| formula | symmetry | system | experiment | functional | remark | computed electronic band gap [eV] |
|---|---|---|---|---|---|---|
| YInN₂ | C2/m | R-3m order | - | PBE | - | 1.69 |
| Ga₃Al₃P₅As | P3m1 | - | - | HSE06@PBE | - | 1.98 |
| Cs₂MnNiI₆ | P3̄m1 | - | - | PBE | - | 0.57 |
| zincblende tin(II) sulfide | - | - | SnS (herzenbergite, Pnma): band gap = 1.1 eV (indirect) | RPBE | - | 0.45 |
| Ag₃Hg | Pm3̄m | - | - | vdW-DF-cx | - | 0.00 |
| ordered Sn₀.₅Ge₀.₂₅Si₀.₂₅ | P3m1 | -0.75% biaxial strain in the (0001) plane | - | PBEsol | - | 0.00 |
| CaAl₂ | Fd3̄m | on the lattice of CaPd2 | - | revTPSS | - | 0.00 |
| Cu₆TeSe₅ | P3m1 | +1% biaxial strain in the (0001) plane | - | PBE | - | 0.00 |
| PtNi₂ | I4/mmm | - | - | TPSS | - | 0.00 |
| BeHgZn₆S₈ | P3m1 | - | - | LDA | - | 1.09 |
| ZrSi₂O₆ | C222 | - | - | PBEsol | - | 5.05 |
| ordered Ga₀.₅Al₁.₅O₃ | R3 | +1% uniaxial strain along [11-20] | Ga0.5Al1.5O3 (alloy, R-3c): band gap = 7.88 eV (film, XPS energy-loss onset) | HSE06@PBE | - | 6.53 |
| Pd₂Ni₅ | R3̄m | no spin | - | LDA | - | 0.00 |
| ordered Sn₀.₇₅Ge₀.₂₅O₂ | P2/m | - | - | HSE06 | - | 2.37 |
| SnZrS2Te2 | - | sheet | - | WC | - | 0.00 |
| ordered ZnS₀.₅Se₀.₅ | P4̄m2 | - | - | PBEsol | - | 1.55 |
| ordered AlP₀.₅As₀.₅ | P3m1 | - | - | r²SCAN | - | 2.08 |
| PbBPF₁₀ | P6̄2m | - | - | PBE | - | 5.90 |
| ordered SnS₀.₅Se₁.₅ | P3̄m1 | at 1 GPa | - | HSE06@PBE | doubtful: the k-points may have missed a band edge, or a crossing of bands | 1.27 |
| ordered Sn₀.₂₅Si₀.₇₅ | P4̄m2 | +3% biaxial strain in the (001) plane, other dimensions held | - | PBE0 | - | 1.71 |
| MgZnNF | P-6m2 | -3% biaxial strain in the (0001) plane | - | HSE06 | - | 0.89 |
| MoZn7 | Fm-3m | - | - | PBE | - | 0.00 |
| wurtzite aluminium phosphide | P6₃mc | +3% uniaxial strain along [11-20], other dimensions held | unstrained AlP (F-43m): band gap = 2.45 eV (300 K) | GW (G₀W₀@PBE) | - | 2.44 |
| ordered Ba₀.₅Sr₀.₅TiO₃ | P4/mmm | - | Ba0.5Sr0.5TiO3 (alloy, Pm-3m): optical gap = 3.96 eV (film) | r²SCAN | - | 2.24 |
| Ga₂AsBi | P4̄m2 | -0.75% biaxial strain in the (110) plane | - | AM05 | - | 0.00 |
| NbSnS₂Se₂ | - | sheet | - | LDA | - | 0.00 |
| ordered Ga₀.₅Al₀.₅Sb | R3m | - | - | GW (G₀W₀@PBE) | - | 0.63 |
| BaCoOSe | Cmcm | +2.4% biaxial strain in the (001) plane, other dimensions held | - | PBEsol | - | 0.00 |
| HfSn3S8 | - | sheet | - | HSE06@PBE | - | 1.85 |
| AlPS₂Te₂ | C2 | - | - | PBE+D3(BJ) | - | 0.48 |
| Hf₂MoVO₈ | Cmm2 | - | - | PBE | - | 0.00 |
| Ni₂TeO | P4/mmm | - | - | r²SCAN | not the ground state | 0.00 |